{"formula": "Ru2IrO6", "sg": "P-3m1", "xc": "DFT-LDA", "V/N [Å3/atom]": 9.1}
{"formula": "Cu2HgGeSeS2Te", "sg": "Cm", "xc": "BEEF-vdW", "V/N [Å3/atom]": 24.3}
{"formula": "silver(I) cyanide", "sg": "R3m", "case": "biaxial ε∥ = +1%, (11-20) plane", "xc": "rev-vdW-DF2", "V/N [Å3/atom]": 18.6}
{"formula": "HgIrF6", "sg": "R-3", "xc": "r²SCAN", "V/N [Å3/atom]": 14.3}
{"formula": "K5CuAs2", "sg": "R-3m", "xc": "MACE-MPA-0 (machine-learned potential)", "V/N [Å3/atom]": 31.5, "measured": "K5CuAs2 (P63/mmc): volume 29.38 Å³/atom (diffraction)"}
{"formula": "Ti4PbSiN2", "sg": "P-6m2", "xc": "PET-OMat-S (machine-learned potential)", "V/N [Å3/atom]": 13.8}
{"formula": "Mg2Co2Sn", "sg": "P4/mbm", "xc": "r²SCAN", "remark": "doubtful", "V/N [Å3/atom]": 17.0}
{"formula": "BeHgGeSe4", "sg": "I-4", "xc": "PET-OMAD-S (machine-learned potential)", "V/N [Å3/atom]": 23.4}